- MoCo3Si4 (No. 146): DFT-HSE06 calculated band gap 0.00 eV
- BeTe (F-43m): DFT-r2SCAN lattice constant a 5.657 Å, density 5.012 g/cm³, mean distance to the nearest neighbour 2.450 Å, mean distance from Be to its 4 nearest neighbours 2.450 Å [measured: a = 5.626 Å (sphalerite, 298 K), density 5.09 g/cm³]
- Mg2AuAg (I-4m2): DFT-r2SCAN resistivity at 300 K 5.7 μΩ cm
- Ga3AlN2Sb2 (No. 35): DFT (LDA) volume 17.9 Å³ per atom
- V2Nb3N5 (No. 187): DFT-PBEsol volume 9.8 Å³ per atom
- ZnCN2 (No. 166): PET-OMat-S (machine-learned potential) elastic constant C44 13.29 GPa, highest zone-centre vibration of the computed cell 2055 cm⁻¹, Poisson's ratio (Hill average) 0.357
- LaRhNi (Imma): DFT-PBEsol formation energy -0.54 eV per atom
- Rh2PdZn3 (No. 123): DFT-PBEsol resistivity times mean free path, ρλ (in the basal plane) 10.08 10⁻¹⁶ Ω m², resistivity times mean free path, ρλ (along c) 13.98 10⁻¹⁶ Ω m², Poisson's ratio (Hill average) 0.319, longitudinal speed of sound in a polycrystal 5.256 km/s, transverse speed of sound in a polycrystal 2.708 km/s, elastic Debye temperature 381.1 K
- stannite-type Cu2HgGeS4, [110] axis strained uniaxially by -1.5%: DFT-HSE06 calculated smallest direct gap 1.232 eV, energy relative to the unstrained cell 1.271 meV/atom, uniaxial stress, positive in tension -1.343 GPa [measured: unstrained Cu2HgGeS4 (high-temperature orthorhombic, Pmn21): band gap 1.6 eV]
- Ga2GeSe (No. 122): DFT-r2SCAN density 5.086 g/cm³, mean distance to the nearest neighbour 2.456 Å, lattice constant a 5.729 Å, lattice constant c 11.58 Å, mean distance from the Se site to its 4 nearest neighbours 2.563 Å
- ordered Ba0.75Sr0.25 (No. 123): DFT-PBEsol mean Fermi velocity 2.992 10⁵ m/s, Drude plasma energy (mean over directions) 2.502 eV, Drude plasma energy (in the basal plane) 2.564 eV, Drude plasma energy (along c) 2.373 eV, resistivity times mean free path, ρλ (mean over directions) 28.53 10⁻¹⁶ Ω m², resistivity times mean free path, ρλ (in the basal plane) 27.15 10⁻¹⁶ Ω m²
- CsKH2 (R3m), on the lattice of CsRbH2: DFT-r2SCAN (remark: without LO-TO splitting) highest zone-center phonon frequency 707 cm⁻¹
- hexagonal diamond Si: GFN1-xTB (tight binding) volume 22.0 Å³ per atom [measured: Si (Fd-3m): volume 20.02 Å³/atom (diffraction)]
- Cs3RbN6Cl2 (No. 75): DFT-PBEsol static dielectric constant 8.0
- Sc4Au6CuAg (No. 107): SevenNet-0 (machine-learned potential) volume 18.4 Å³ per atom
- SrAuBi (No. 187): PET-OMat-S (machine-learned potential) (remark: without LO-TO splitting) highest zone-center phonon frequency 121 cm⁻¹
- VGaRu2 (P4/mmm): DFT-r2SCAN lowest optical phonon at the zone centre (negative if imaginary) 135.1 cm⁻¹
- SrLaLiSSe2 (No. 63): PET-OMAD-S (machine-learned potential) shear modulus (Hill average) 14.94 GPa, Young's modulus (Hill average) 39.82 GPa, Poisson's ratio (Hill average) 0.332, longitudinal speed of sound in a polycrystal 3.575 km/s, transverse speed of sound in a polycrystal 1.792 km/s, elastic Debye temperature 204.2 K
- Nb2W5 (No. 166): DFT-PBEsol elastic constant C33 424.1 GPa, elastic constant C44 133.7 GPa, Poisson's ratio (Hill average) 0.308, longitudinal speed of sound in a polycrystal 5.230 km/s, transverse speed of sound in a polycrystal 2.753 km/s, elastic Debye temperature 362.7 K
- Pb2SnNbO6 (No. 160): DFT-r2SCAN volume 14.1 Å³ per atom
- CuGe2P3 (No. 44), constrained to the CuSi2P3 lattice: AM05 density of states within about 0.2 eV of the Fermi level 0.070 states/eV per atom
- In3Al2PAs4 (No. 160): DFT-HSE06 formation energy -0.44 eV per atom
- PtNi (No. 166): LDA (VWN) net magnetic moment 0.50 μB per atom [measured: Ni0.5Pt0.5 (alloy, Fm-3m): saturation moment per atom 0.22 μB (average moment per atom)]
- Be2CdHgTe4 (No. 82): DFT-PBEsol (remark: without LO-TO splitting) highest zone-center phonon frequency 463 cm⁻¹
- CsAlTe2 (C2/c): AM05 formation energy -0.80 eV per atom
- Sc2GeSb2Te7 (No. 164), +2% biaxial strain parallel to (0001), zero out-of-plane strain: rVV10 (remark: without LO-TO splitting) highest zone-center phonon frequency 209 cm⁻¹
- SrCaNI (No. 164): DFT-PBEsol lowest optical phonon at the zone centre (negative if imaginary) 49.00 cm⁻¹, mean electronic relative permittivity 5.809, long-wavelength refractive index (mean over directions) 2.410, birefringence (extraordinary less ordinary index) 0.012
- Cu2HgSnSe2Te2 (No. 42): DFT (LDA) density of states within about 0.2 eV of the Fermi level 0.099 states/eV per atom
- TaW5 (Cmmm), at 3 GPa: DFT-HSE06 (remark: without LO-TO splitting) highest zone-center phonon frequency 233 cm⁻¹
- TaCoGe (No. 129): MACE-MPA-0 (machine-learned potential) elastic constant C44 38.04 GPa, Poisson's ratio (Hill average) 0.356, longitudinal speed of sound in a polycrystal 4.827 km/s, transverse speed of sound in a polycrystal 2.281 km/s, elastic Debye temperature 314.0 K
- In2Te (No. 164): DFT-r2SCAN (remark: without LO-TO splitting) highest zone-center phonon frequency 107 cm⁻¹
- Ag2AlGaS4 (No. 82): DFT-PBEsol volume 20.8 Å³ per atom